monoclinic NbF₅ (niobium pentafluoride) (C2/m, no. 12) / PBEsol (remark: it relaxed far from the starting structure) / E_f -3.11 eV atom⁻¹; vs lab value: formation enthalpy -1813.8 kJ/mol (298 K)
BaV2O5(SeO3) (Pnma) / revTPSS / cell volume per atom 14.3 Å³ per atom; vs lab value: volume 14.02 Å³/atom (296 K, diffraction)
monoclinic La₂O₂(SO₄) (lanthanum oxysulfate) (C2/c, no. 15) / BLYP / unit-cell parameter a 14.652 Å / lattice parameter b 4.375 Å / cell length c 8.565 Å / interaxial angle β 107.19 °; vs lab value: a = 14.349, b = 4.285, c = 8.386 Å (powder, neutron and X-ray diffraction, on the paper's own axes)
B2 CuY / rev-vdW-DF2 / E_f -0.28 eV atom⁻¹; vs lab value: formation enthalpy -39 kJ/mol
orthorhombic palladium disulfide (Pbca, no. 61) / revTPSS / cell volume per atom 19.7 Å³ per atom; vs lab value: volume 18.99 Å³/atom (diffraction)
tetragonal OsO₂ (osmium dioxide) (P4₂/mnm, no. 136) / vdW-DF3-opt2 / m_spin(Os) 0.00 μB
orthorhombic W₂BiEuO₉ (Pnma, no. 62) / PBE+U / m_spin(Eu) 5.99 μB
shandite-type Sn₂Co₃S₂ / PBE+D3 / magnetization M 0.14 Bohr magnetons per atom; vs lab value: saturation moment per atom 0.13 μB (shandite)